Sc2Cu6Ge (C2/m, #12), at 6 gigapascals by DFT (r2SCAN) -> mean atomic volume 13.7 Å³ per atom
C20H16Br2 (P-1, #2), -0.75% (001) biaxial strain by r2SCAN+D3(BJ) -> mean atomic volume 10.1 Å³ per atom; vs observed: unstrained C20H16Br2 (P-1): volume = 10.60 Å³/atom (133 K, diffraction)
Zn3Be2S4Se (I-4m2, #119) by SevenNet-l3i5+D3(BJ) (machine-learned potential) -> bulk modulus 82 GPa
ZrCu4Ga (F-43m, #216) by DFT (PBEsol) -> N(E) within ~0.2 eV of E_F 0.646 states/eV per atom, arithmetic mean of the Voigt and Reuss shear moduli 22.65 GPa, Hill-averaged Young's modulus 64.66 GPa, elastic stiffness c11 152.5 GPa, elastic stiffness c12 146.7 GPa, elastic stiffness c44 62.21 GPa